magnesium germanium nitride (MgGeN₂) (space group R3m), -0.75% biaxial strain parallel to (0001); DFT (PBEsol); lowest q = 0 optical phonon frequency ν_opt (minus sign if imaginary) 147.5 cm⁻¹
ZrPtSi (space group F-43m), lattice fixed to that of TiPtSi; PET-OMat-S+D3(BJ) (machine-learned potential); lowest q = 0 optical phonon frequency ν_opt (minus sign if imaginary) 271.5 cm⁻¹
defect chalcopyrite ZnGa2Se4 (space group I-4), +2% biaxial strain in the (001) plane, other dimensions held; DFT (PBEsol) (remark: without LO-TO splitting); highest Γ-point phonon frequency 242 cm⁻¹ [expt.: unstrained ZnGa2Se4 (I-4): highest zone-centre phonon 259 cm⁻¹ (room-temperature Raman)]
TiO2 (space group Pnma); DFT (PBE); lattice parameter along the a axis 5.983 Å; lattice parameter b 3.772 Å; lattice constant c 9.064 Å; mass density 2.593 g cm⁻³; average distance from each atom to its closest neighbor 1.843 Å; d_min(Ti–any atom) 1.788 Å [expt.: TiO2 (phase not stated): density 4.23 g/cm³ (fully dense)]
wurtzite mercury(II) telluride; DFT (PBEsol); lowest q = 0 optical phonon frequency ν_opt (minus sign if imaginary) 18.28 cm⁻¹
InAl2Sb2As (space group Imm2); PET-OMat-S (machine-learned potential); average volume per atom 29.8 A^3/atom
CdSnO₂ (space group P2₁/m); DFT (r2SCAN); calculated bandgap energy 0.74 eV
NaO₃Cl (space group P2₁/m); hybrid DFT (HSE06); calculated bandgap energy 6.83 eV
lead(IV) fluoride (PbF₄) (space group I4/mmm); PBE+D3(BJ); total (electronic + ionic) dielectric constant 10.1
CuZn2GaS4 (space group I-42m), -1% uniaxial strain along [001]; DFT (PBEsol); directionally averaged hole effective mass (harmonic mean) 0.401 m0
HfZrGeSiO₈ (space group I-4), under uniaxial strain of -2.4% in the [001] direction, other dimensions fixed; DFT (PBEsol); average distance from each atom to its closest neighbor 1.780 Å; shortest Zr–X distance (X in the first shell) 2.104 Å; largest Zr–ligand distance in the first coordination shell 2.250 Å
BaSrAs₄O₁₂ (space group P2/m); RPBE; directionally averaged hole effective mass (harmonic mean) 2.474 m0
hexagonal boron nitride; rev-vdW-DF2; average volume per atom 9.0 A^3/atom [expt.: volume 9.04 Å³/atom (diffraction)]
NiAs-type CrSb (space group P63/mmc), -1% uniaxial strain along [11-20]; DFT (r2SCAN); net magnetization 1.54 μB per atom
Y₃Rh₂Ni₂Ge₄ (space group Immm); DFT (PBE); lattice parameter along the a axis 3.939 Å; lattice parameter b 4.156 Å; lattice constant c 24.76 Å
Zr₄CN₂ (space group I4/mmm); DFT (PBEsol) (remark: doubtful); average volume per atom 13.8 A^3/atom
CrMnPGe (space group Cm), -2% strain applied along the [100] axis; DFT (PBEsol) (remark: doubtful); DOS within ~0.4 eV of EF 0.741 states/eV per atom; maximum local spin moment 1.478 μ_B; elastic strain energy 3.013 meV per atom; σ (uniaxial, tension positive) -3.908 GPa
CoAgAl₂ (space group P3m1), lattice fixed to that of CoCuAl₂; DFT (PBEsol); average distance from each atom to its closest neighbor 2.500 Å; Ag-site bond length averaged over the 12 nearest neighbours 2.708 Å
HgZnSe2 (space group P3m1), on the lattice of HgZnS2; DFT (PBEsol); average distance from each atom to its closest neighbor 2.384 Å; Se-site bond length averaged over the 4 nearest neighbours 2.442 Å
pyrargyrite Ag3SbS3 (space group R3c), +1.2% biaxial strain in the (0001) plane; PET-OMat-S+D3(BJ) (machine-learned potential); elastic strain energy 0.306 meV per atom; ⟨σ∥⟩ (tension positive) 0.200 GPa
Hf2ZrN2 (space group R3m); SevenNet-0 (machine-learned potential); average volume per atom 14.2 A^3/atom
CsGe (space group Cmcm); DFT (PBE); average volume per atom 41.7 A^3/atom [expt.: CsGe (P-43n): volume 39.77 Å³/atom (296 K, diffraction)]
Li2MnF6 (space group P-421m); PBE+U; net magnetization 0.33 μB per atom
Cu3Cl2Br (space group Immm); PET-OMat-S (machine-learned potential); ΔHf -0.29 eV/atom